DFT results

Within DFT (PBE), Hf3VO8 in Cm, #8 is found to have a heat of formation of -3.2 eV/atom. Within SevenNet-0 (machine-learned potential), cubic ScN is found to have a heat of formation of -2.0 eV/atom. In experiments on it, the formation enthalpy is -67.5 kcal/mol. Within DFT-LDA, RbTl3Ga4Se4Te4 in C222, #21 (remark: doubtful: it includes the strain energy of another functional's geometry) is found to have a heat of formation of -0.5 eV/atom. Within DFT (r2SCAN), ordered Mg2AsBr0.75Cl0.25 in R-3m, #166 (remark: doubtful: it includes the strain energy of another functional's geometry) is found to have a heat of formation of -1.1 eV/atom. NaYBi in I4/mmm, #139 was studied in WC (remark: doubtful: it includes the strain energy of another functional's geometry), where its heat of formation equals -0.6 eV/atom. CrNb2CN2 in Imm2, #44 was studied in DFT-LDA (remark: doubtful: it includes the strain energy of another functional's geometry), where its heat of formation equals -1.0 eV/atom. MgZn3Si4N8 in P1 was studied in BLYP, where its heat of formation equals -1.0 eV/atom. PtAu in R-3m, #166 was studied in DFT (PBEsol), where its heat of formation equals 0.0 eV/atom. Fe5Co2 in C2/m, #12 was studied in PET-OMat-S (machine-learned potential), where its heat of formation equals 0.0 eV/atom. Sc2Al3Ga in R-3m was studied in DFT (PBEsol), where its heat of formation equals -0.5 eV/atom. TaSn2S5Se in Cm was studied in PET-OMAD-S (machine-learned potential) (remark: doubtful: it includes the strain energy of another functional's geometry), where its heat of formation equals -0.6 eV/atom. Within MACE-MPA-0 (machine-learned potential), Sc4In3N7 in R-3m, #166 is found to have a heat of formation of -1.0 eV/atom. Rb2AgBiBr6 in P4/mmm was studied in DFT-LDA, where its heat of formation equals -1.3 eV/atom. ordered MoS1.5Se0.5 in Cm, #8 was studied in PBE+D3(BJ), where its heat of formation equals -0.9 eV/atom. Within DFT (PBEsol), Cs2ZrCl6 in Fm-3m, #225 is found to have a heat of formation of -2.1 eV/atom. Experiment gives it a formation enthalpy of -1992 kJ/mol (298 K). Ga2AsSb in P3m1 was studied in DFT (PBEsol) (remark: doubtful: it includes the strain energy of another functional's geometry), where its heat of formation equals -0.2 eV/atom. Within DFT (PBE), monoclinic HfO2 is found to have a heat of formation of -3.5 eV/atom. In experiments on HfO2 (P21/c), the formation enthalpy is -1145 kJ/mol, or -3.955 eV/atom (298 K, Barin thermochemical tables). Within PET-OMat-S (machine-learned potential), cubic Rb2S is found to have a heat of formation of -1.0 eV/atom. Experimentally, it has a formation enthalpy of -361 kJ/mol (298 K). Within SevenNet-l3i5 (machine-learned potential), HfSnGe2O8 in P-1, #2 is found to have a heat of formation of -2.1 eV/atom. ordered In0.5Ga0.25Al0.25P in Cm, #8 was studied in BLYP (remark: doubtful: it includes the strain energy of another functional's geometry), where its heat of formation equals -0.4 eV/atom. Cd3ZnSe2Te2 in Cmm2 was studied in PET-MAD-S 1.6 (machine-learned potential), where its heat of formation equals -0.7 eV/atom. CdSb in Pbca, #61 was studied in MACE-MPA-0 (machine-learned potential), where its heat of formation equals 0.0 eV/atom. Experimentally, it has a formation enthalpy of -14.4 kJ/mol (298 K). VAlBi in P3112, #151 was studied in DFT-LDA (remark: doubtful), where its heat of formation equals 0.2 eV/atom. Al6P3SbAs2 in Pm, #6 was studied in DFT (PBE), where its heat of formation equals -0.5 eV/atom. Within DFT (PBEsol), ordered ZnSe0.375S0.125Te0.5 in I-4m2, #119 is found to have a heat of formation of -0.5 eV/atom. Li4GeO4 in Cmcm, #63 was studied in SevenNet-0+D3(BJ) (machine-learned potential), where its heat of formation equals -2.1 eV/atom. ordered K0.5Li0.5Ta0.5Nb0.5O3 in R3, #146 was studied in DFT (PBE), where its heat of formation equals -2.6 eV/atom. Sc2Ge2S5 in P-3m1, #164 was studied in vdW-DF-cx, where its heat of formation equals -1.4 eV/atom. AuAg3 in P63/mmc, #194 was studied in MACE-MPA-0 (machine-learned potential), where its heat of formation equals 0.0 eV/atom. Within DFT (PBEsol), A-type La2O3 is found to have a heat of formation of -3.5 eV/atom. When La2O3 (P-3m1) is measured, the formation enthalpy is -430.5 kcal/mol (298 K). Within PBE+D3, LiGaSeS in Cm, #8 is found to have a heat of formation of -1.0 eV/atom. Within PBE+D3(BJ), ordered Sn0.5Ge0.5Se2 in P2/m, #10 is found to have a heat of formation of -0.3 eV/atom.